Simulation summary

r²SCAN run on CaC2 (calcium dicarbide) (space group I4/mmm) finished: net magnetic moment = 0.00 μB per atom
r2SCAN+rVV10 run on TiF (titanium(I) fluoride) (space group R-3m) finished: net magnetic moment = 0.00 μB per atom
r²SCAN run on AlC3Th3 (space group P4/mmm) finished: formation energy = -0.45 eV per atom
r²SCAN run on MnS (manganous sulfide) (space group P6_3/mmc) finished: bulk modulus = 79 GPa [experimental value: MnS (alabandite, Fm-3m): bulk modulus 81 GPa (XRD under pressure)]
r²SCAN run on rock salt yttrium monoarsenide finished: volume = 24.7 Å³ per atom [experimental value: volume 24.21 Å³/atom (diffraction)]
r²SCAN run on Ti5Fe3 (space group Immm) finished: formation energy = -0.14 eV per atom
r²SCAN run on MnP-type iron monoarsenide (space group Pnma) finished: largest atomic moment = 2.02 μB, magnetisation = 0.00 T, size of the spin polarisation at Fermi level = 0.00 %, lead of parallel spins over the best other order = -148 meV per magnetic atom [experimental value: ordered moment 0.5 μB (orthorhombic MnP-type, powder, for Fe, 12 K, neutron diffraction)]
HSE run on Sr2CaP4 (space group Fdd2) finished: calculated band gap = 1.54 eV
r²SCAN run on MnO6RbWY (space group P2_1) finished: net magnetic moment = 0.00 μB per atom
r²SCAN run on CuGeSi3Zr2 (151) (space group Cmcm) finished: surface energy = 1.70 J/m²
r2SCAN+rVV10 run on Ag2O6TeZr (space group R-3) finished: shear modulus = 72 GPa, Young's modulus = 192 GPa
r²SCAN run on CaYAlO4 (calcium yttrium aluminate) (space group I4mm) finished: formation energy = -3.50 eV per atom
an optimally tuned hybrid with spin-orbit coupling run on Y2Cl3 (diyttrium trichloride) (space group C2/m) finished: calculated band gap = 1.37 eV [experimental value: optical gap 1.14 eV (at room temperature, from optical reflectance, on a pressed powder)]
r²SCAN run on AlB2BiO6 (space group C2) (remark: the crystal is unstable) finished: energy to give off O2 = 3.42 eV per molecule
r²SCAN run on CuGaSSe (space group I2_12_12_1) finished: change of the gap with temperature near 300 K at a fixed lattice, with r2SCAN's phonons = -0.133 meV/K
r2SCAN+rVV10 run on zinc blende ZnS (space group F-43m) finished: density = 4.18 g/cm³, energy above competing phases = -571 meV/atom, cohesive energy = 3.35 eV/atom [experimental value: density 4.088 g/cm³ (sphalerite, at STP), cohesive energy 3.11 eV per atom (zincblende)]
r²SCAN run on TiVW2 (221) (space group Fm-3m) finished: work function = 4.20 eV
diffusion Monte Carlo on cohesion (with LDA's fixed nodes, against r2SCAN) run on LiSbTeO6 (space group P-31c) finished: correction by diffusion Monte Carlo to the cohesive energy = -0.10 eV per atom
r²SCAN run on C5Ta2Ti3 (space group C2/m) finished: volume = 10.6 Å³ per atom
the RPA on the spins' coupling (on r2SCAN+U's orbitals) run on thortveitite-type manganese(II) diarsenate (remark: too small to rank the orders) finished: lead of parallel spins by the RPA = -3 meV per magnetic atom
HSE06 fit to orders, Monte Carlo run on CoK2Pt2S4 (space group C2/m), transition: Néel finished: Néel temperature by the fit to orders in HSE06 = 19 K
revTPSS run on B2 PtSc (space group Pm-3m) finished: net magnetic moment = 0.00 μB per atom
the RPA on formation and cohesion (on r2SCAN's orbitals) run on Zr2CS MAX phase (space group P63/mmc) finished: cohesive energy by the RPA = 6.98 eV per atom
r²SCAN run on MnNb8 (space group C2/m) finished: net magnetic moment = 0.00 μB per atom